First-principles data

When an O_C center (site 2 of 6) in SiC (silicon carbide) (Pm, #6) (on 1 of 12 sublattice sites) is calculated with GFN1-xTB (tight binding), the density of states within about 0.4 eV of the Fermi level is 0.085 states/eV per atom. We ran DFT-PBE on Te5Se(100) (P2, #3) (t_film = 5.8 Å) and found that its ionization potential is 5.30 eV. When a sheet of As2Se3 (C2/m) (2 layers) is calculated with PBE+D3(BJ), the cleavage energy is 0.52 J/m². When a neutral Se_Te center (site 2 of 4) in SnGe4SeTe4 (Cm, #8) (30 atoms/cell) is calculated with HSE06@PBE (remark: doubtful: the k-points may have missed a band edge, or a crossing of bands), the calculated widest gap near the Fermi level is 1.040 eV and the calculated gap between filled and empty levels is 1.040 eV. In the lab, bulk SiO2 (P42/mnm) shows an optical gap of 8.75 eV (single crystal, 290 K, optical absorption threshold). When rutile-type silica(100) (t_film = 16.9 Å) is calculated with HSE06@PBE, the calculated band gap is 6.52 eV. We ran PBE0@PBE on Al6Ca3SrO13 (R3m, #160) and found that its calculated band gap is 6.09 eV. We ran DFT-r2SCAN on the (11-20) surface of wurtzite AlSb (P63mc) (10.9 Å film) and found that its surface energy is 0.59 J/m². When C substituting for N (site 4 of 4) in α-Si3N4 (P31c) (1 in 16) is calculated with DFT-PBEsol (remark: doubtful: it includes the strain energy of another functional's geometry), the substitution energy is 4.13 eV.